Computed values

When niobium tetratelluride [P4/mcc, no. 124] is calculated with MACE-MPA-0 (machine-learned potential), the shear modulus (Hill average) is 25.81 GPa, the Young's modulus (Hill average) is 64.60 GPa, the elastic constant C11 is 91.95 GPa, the elastic constant C12 is 31.82 GPa, the elastic constant C13 is 18.66 GPa and the elastic constant C33 is 73.26 GPa. We ran PET-OMat-S (machine-learned potential) on Ga₄Al₂P₃N₃ [Pm, no. 6] and found that its shear modulus (Hill average) is 58.41 GPa, its Young's modulus (Hill average) is 147.3 GPa, its Poisson's ratio (Hill average) is 0.261, its Vickers hardness (empirical estimate) is 8.820 GPa, its longitudinal speed of sound in a polycrystal is 6.612 km/s and its transverse speed of sound in a polycrystal is 3.759 km/s. We ran rigid-ion Morse (force field) on MgZnSi₂O₆ [Cm, no. 8] and found that its shear modulus (Hill average) is 81.80 GPa, its Young's modulus (Hill average) is 206.4 GPa, its Poisson's ratio (Hill average) is 0.261, its longitudinal speed of sound in a polycrystal is 7.955 km/s, its transverse speed of sound in a polycrystal is 4.522 km/s and its elastic Debye temperature is 693.8 K. When CoPtCu₂ [Cmmm, no. 65] is calculated with EAM (force field), the shear modulus (Hill average) is 52.75 GPa, the Young's modulus (Hill average) is 143.5 GPa, the Poisson's ratio (Hill average) is 0.360, the longitudinal speed of sound in a polycrystal is 4.258 km/s, the transverse speed of sound in a polycrystal is 1.988 km/s and the elastic Debye temperature is 292.3 K. We ran r2SCAN meta-GGA on ordered Cd₀.₂₅Hg₀.₇₅Te [P-43m, no. 215] and found that its shear modulus (Hill average) is 13.40 GPa, its Young's modulus (Hill average) is 36.15 GPa, its elastic constant C11 is 50.10 GPa, its elastic constant C12 is 34.67 GPa, its elastic constant C44 is 19.40 GPa and its Poisson's ratio (Hill average) is 0.349. When BaLi₂SnSe₄ [I-42m, no. 121] is calculated with PET-OMat-S (machine-learned potential), the shear modulus (Hill average) is 14.48 GPa, the Young's modulus (Hill average) is 37.43 GPa, the Poisson's ratio (Hill average) is 0.292, the longitudinal speed of sound in a polycrystal is 3.367 km/s, the transverse speed of sound in a polycrystal is 1.824 km/s and the elastic Debye temperature is 199.7 K. When tin dioxide [P3₂21, no. 154] is calculated with GGA-PBE, the shear modulus (Hill average) is 4.83 GPa, the Young's modulus (Hill average) is 13.21 GPa, the elastic constant C11 is 20.25 GPa, the elastic constant C12 is 14.13 GPa and the elastic constant C13 is 10.49 GPa. Experiment gives SnO2 (P42/mnm) a Young's modulus of 263 GPa (298 K). Experiment gives SnO2 (cassiterite (rutile structure), P42/mnm) a shear modulus of 101.8 GPa (298 K, isotropic average). We ran PBE+D3(BJ) on tin diselenide [P6₃mc, no. 186] (fixed SnS₂ cell) and found that its shear modulus (Hill average) is 31.06 GPa, its Young's modulus (Hill average) is 81.01 GPa, its elastic constant C11 is 142.3 GPa, its elastic constant C12 is 56.92 GPa, its elastic constant C13 is 41.11 GPa and its elastic constant C33 is 83.90 GPa. When GeBi₂Sb₂Te₇ [P-3m1, no. 164] is calculated with DFT-LDA, the shear modulus (Hill average) is 29.15 GPa, the Young's modulus (Hill average) is 71.62 GPa, the elastic constant C11 is 89.57 GPa, the elastic constant C12 is 20.03 GPa and the elastic constant C13 is 30.29 GPa. We ran SevenNet-0 (machine-learned potential) on InScO₃ [R-3c, no. 167] and found that its shear modulus (Hill average) is 55.05 GPa, its Young's modulus (Hill average) is 146.6 GPa, its elastic constant C11 is 271.1 GPa, its elastic constant C12 is 165.3 GPa, its elastic constant C13 is 85.64 GPa and its elastic constant C33 is 169.8 GPa. We ran PET-MAD-S 1.6 (machine-learned potential) on LiCuCl2 [P4/mmm] and found that its shear modulus (Hill average) is 17.33 GPa, its Young's modulus (Hill average) is 46.70 GPa, its elastic constant C11 is 75.95 GPa, its elastic constant C12 is 41.65 GPa, its elastic constant C13 is 39.22 GPa and its elastic constant C33 is 68.72 GPa. We ran MACE-MPA-0 (machine-learned potential) on MoTi₃Ge₄ [R3, no. 146] and found that its shear modulus (Hill average) is 48.45 GPa, its Young's modulus (Hill average) is 131.3 GPa, its elastic constant C11 is 208.9 GPa, its elastic constant C12 is 110.7 GPa, its elastic constant C13 is 119.7 GPa and its elastic constant C33 is 243.1 GPa. When bcc barium is calculated with PET-OMAD-S (machine-learned potential), the shear modulus (Hill average) is 5.36 GPa, the Young's modulus (Hill average) is 12.85 GPa, the elastic constant C11 is 13.38 GPa, the elastic constant C12 is 4.00 GPa, the elastic constant C44 is 5.85 GPa and the Poisson's ratio (Hill average) is 0.200. In experiments on it, the shear modulus is 4.86 GPa, the Young's modulus is 12.7 GPa (293 K, low reliability), the C11 is 12.6 GPa (single crystal), the C12 is 8 GPa (single crystal), the C44 is 9.5 GPa (300 K, inelastic neutron scattering) and the Poisson's ratio is 0.28 (A2, 298 K). When InAl5P2As4 [Pmm2] is calculated with PET-OMat-S (machine-learned potential), the shear modulus (Hill average) is 38.91 GPa, the Young's modulus (Hill average) is 98.06 GPa, the Poisson's ratio (Hill average) is 0.260, the Vickers hardness (empirical estimate) is 5.876 GPa, the longitudinal speed of sound in a polycrystal is 5.771 km/s and the transverse speed of sound in a polycrystal is 3.287 km/s. When ScNbSn₄ [I422, no. 97] is calculated with MACE-MPA-0 (machine-learned potential), the shear modulus (Hill average) is 27.79 GPa, the Young's modulus (Hill average) is 72.37 GPa, the elastic constant C11 is 106.5 GPa, the elastic constant C12 is 56.59 GPa, the elastic constant C13 is 37.72 GPa and the elastic constant C33 is 82.37 GPa. We ran optB88-vdW on rhombohedral graphite (C) [R-3m] (started as C2/m) and found that its shear modulus (Hill average) is 112.4 GPa, its Young's modulus (Hill average) is 271.9 GPa, its energy relative to the diamond structure is 29.36 meV/atom and its Poisson's ratio (Hill average) is 0.210. Measurements on C (Fd-3m) find a shear modulus of 535.7 GPa (295 K, Voigt-Reuss-Hill average of measured elastic constants). Measurements on C (diamond) find a Poisson's ratio of 0.0691 (single crystal, average over directions). Measurements on C (diamond, Fd-3m) find a Young's modulus of 1200 GPa (natural diamond).